| compound | space group | functional | enthalpy of formation [eV/atom] | observed |
|---|---|---|---|---|
| Nd2Re3Si5 | P4/mnc | r2SCAN meta-GGA | -0.59 | - |
| α-lithium nitride | - | r2SCAN meta-GGA | -0.45 | formation enthalpy = -164 kJ/mol |
| AlB2-type niobium diboride | P6/mmm | r2SCAN meta-GGA | -0.76 | formation enthalpy = -219 kJ/mol, or -0.7566 eV/atom (298 K, calorimetry) |
| Mg2Zr | P63/mmc | r2SCAN meta-GGA | 0.07 | - |
| cubic cesium tin bromide | - | r2SCAN+rVV10 | -1.35 | - |
| Cu3P2Y | P-3m1 | r2SCAN meta-GGA | -0.65 | - |
| B2C2Ca | I4/mcm | r2SCAN meta-GGA | -0.43 | - |
| strontium orthostannate | Pbam | r2SCAN meta-GGA | -2.61 | - |
| Bi2CuKS4 | R3m | r2SCAN meta-GGA | -0.61 | - |
| Hf2O | P-3m1 | r2SCAN meta-GGA | -1.88 | - |
| Heusler Ni2ZrGa | Fm-3m | DFT (PBE) | -0.54 | - |
| Ca3Mg | Pm-3m | DFT (PBE) | -0.01 | - |
| ErNiPb | F-43m | DFT (PBEsol) | -0.43 | - |
| Zr3Ni3CuSn3 | P3m1 | r2SCAN meta-GGA | -0.58 | - |
| AlBa2O6Sb | Fm-3m | r2SCAN meta-GGA | -2.70 | - |
| Ag8Ge3Pt17 | R32 | r2SCAN+rVV10 | -0.13 | - |
| Mo3S6Ta | Pm | r2SCAN meta-GGA | -0.93 | - |
| CoPZr | Pnma | r2SCAN meta-GGA | -1.14 | - |
| B2C2LaTh | C2/m | r2SCAN meta-GGA | -0.51 | - |
| NaBaBN2 | Cmcm | DFT (PBE) | -0.78 | - |
| BrGaSe3Zn2 | P1 | r2SCAN+rVV10 | -0.81 | - |
| Cl2Ga2O4Sn | C2/m | r2SCAN+rVV10 | -1.80 | - |
| AuLa3Mg3Ni2 | Pnma | r2SCAN meta-GGA | -0.37 | - |
| CsCu4Se2Te | P21/m | r2SCAN meta-GGA | -0.42 | - |